Computed values

We ran GGA-PBEsol on ordered Cd0.5Hg0.5S in P3m1 (-2% uniaxial strain along [11-20]) and found that its avg. transverse strain εT is 0.732 %. When Cd (P63/mmc) is measured, the volume is 21.59 Å³/atom (diffraction). When elemental cadmium (Cd) in I4/mmm is calculated with GGA-PBE, the mean atomic volume is 23.3 Å3/atom.